DFT results

crystal, symmetry, system, theory, volume per atom [Å^3/atom], measured
Sr₂AsI, "R3̄m, #166", -, r2SCAN+rVV10, 35.4, -
Gd₅Ni₃, "I4/mcm, #140", -, r2SCAN, 23.0, -
SrLaSe₃, "P2₁/c, #14", -, r2SCAN+rVV10, 27.7, -
ordered Ba₀.₅Sr₀.₅Al₃, "Pmma, #51", -, r2SCAN, 25.1, -
CsRbGa₂O₄, "I4̄, #82", -, r2SCAN, 17.1, -
Cs2EuBr4, I4/mmm, -, r2SCAN+rVV10, 43.5, -
CaNd₂Pd₂, "C2/m, #12", -, r2SCAN, 27.4, -
ThPd₃, "P6₃/mmc, #194", -, r2SCAN, 18.6, -
La₃Pd₄, "R3̄, #148", -, r2SCAN+rVV10, 23.1, -
Ba2Zn3O4Cl2, I4/mmm, -, r2SCAN, 19.4, -
MgPt, "Fm3̄m, #225", -, r2SCAN+rVV10, 18.0, -
NbOI₂, "C2, #5", -, r2SCAN+rVV10, 27.1, -
Rh₂PbSb, "P6̄m2, #187", -, r2SCAN, 19.9, -
Nb₄CuSn₂Si, "I4/mcm, #140", -, r2SCAN, 17.4, -
La2CuFeO6, R-3, -, r2SCAN+U, 11.8, -
Lu₆WO₁₂, "R3̄, #148", -, r2SCAN, 12.8, -
BaNi₂Si₂, "I4/mmm, #139", -, PBE, 19.6, BaNi2Si2 (Cmcm): volume = 19.70 Å³/atom (diffraction)
LuRh3B, Pm-3m, -, PBE, 14.5, volume = 13.99 Å³/atom (diffraction)
Hf2Bi, C2/m, no spin, r2SCAN+rVV10, 24.7, -
orthorhombic GeS, Pnma, -, r2SCAN+rVV10, 21.1, volume = 20.48 Å³/atom (diffraction)
KHCO₂, "Cmcm, #63", -, r2SCAN, 13.7, -
CuAlS₂, "Cmmm, #65", -, HSE06+D3, 18.9, CuAlS2 (I-42d): volume = 18.38 Å³/atom (diffraction)
SrZrF6, Cmme, -, r2SCAN, 13.8, -
K₈Nb₂O₉, "P1̄, #2", -, r2SCAN, 20.0, -
Ba₂La₂Ac₂Rh₁₁, "P3̄m1, #164", -, PBE, 21.3, -
Sr₄ScAl₃O₁₀, "Pnc2, #30", -, r2SCAN, 13.1, -
LuCu₂InO₄, "P6̄m2, #187", -, r2SCAN, 14.1, -
Th2PtSnGe2, Imm2, no spin, r2SCAN+rVV10, 23.5, -
NaCaAlH6, F-43m, -, PBEsol, 9.8, -
HgW₂Te₄, "Pm, #6", -, vdW-DF3-opt2, 28.1, -
NpGe₂Si, "P4/mmm, #123", -, r2SCAN, 18.3, -
CsNi₂S₂, "I4/mmm, #139", -, PBE, 20.8, -